Calculated properties

GeSi3 (Pmn21), +1.5% biaxial strain in the (010) plane; Tersoff (force field); softest optical mode frequency at q = 0 (negative if unstable): 133.9 cm^-1
PtPdNi2Si4 (Pm), -1.6% biaxial strain parallel to (001); PBEsol; cell volume per atom: 13.1 Å³ per atom
Cs3TlCl6 (Fm-3m); PBE; ΔEf: -1.51 eV per atom
Ge2O3 (P2_1/c); MACE-MPA-0 (machine-learned potential); arithmetic mean of the Voigt and Reuss shear moduli: 52.04 GPa; aggregate Young's modulus Y (VRH): 132.5 GPa; VRH Poisson's ratio: 0.273; isotropic aggregate VP: 5.493 km/s; transverse elastic wave velocity in the polycrystal: 3.068 km/s; elastic Debye temperature θD: 449.1 K
Sn6O (P-31c); SevenNet-0 (machine-learned potential); softest optical mode frequency at q = 0 (negative if unstable): -117.4 cm^-1
La2PbS4 (I-42d); PBE; cell volume per atom: 24.4 Å³ per atom
Co5Ag6Ir (P3m1); PET-OMat-S (machine-learned potential); bulk modulus B: 133 GPa
SbGaSeTe2 (R3m); r²SCAN+D4; cell volume per atom: 28.3 Å³ per atom
rock-salt aluminum nitride, -1.5% biaxial strain parallel to (110); GW (G0W0@PBE); theoretical minimum direct band gap: 7.409 eV [experimental value: AlN (F-43m): smallest direct gap 5.93 eV (film, spectroscopic ellipsometry)]
ZrSSe (Imma); PBE; cell volume per atom: 25.3 Å³ per atom
h-scandium nitride; HSE06; theoretical minimum direct band gap: 2.318 eV [experimental value: ScN (rock-salt, Fm-3m): smallest direct gap 2.1 eV]
Pb2HfZrO6 (R3m), at 1.5 GPa; RPBE; electron effective mass m*: 0.36 m_0
alpha-boron, under +1.2% shear between [1-100] and [0001]; WC; orientationally averaged effective hole mass (harmonic average): 0.281 m_0 [experimental value: unstrained B (β-rhombohedral, R-3m): hole mass 1.8 m_e]
SbAlPAs (P3m1); PET-MAD-S 1.6+D3(BJ) (machine-learned potential); cell volume per atom: 27.5 Å³ per atom
Al2BP3 (C2221), C2221 order; PBEsol; ρ: 2.564 g/cc; mean nearest-neighbour (NN) spacing: 2.122 Å; cell length a: 5.231 Å; lattice constant b: 15.24 Å; lattice parameter c: 5.123 Å
WMoS4 (P-3m1), +1% biaxial strain in the (0001) plane, other dimensions held; PBE+D3(BJ); mean nearest-neighbour (NN) spacing: 2.411 Å; minimum first-shell distance around W: 2.414 Å; distance from tungsten to the furthest atom in its first coordination sphere: 2.414 Å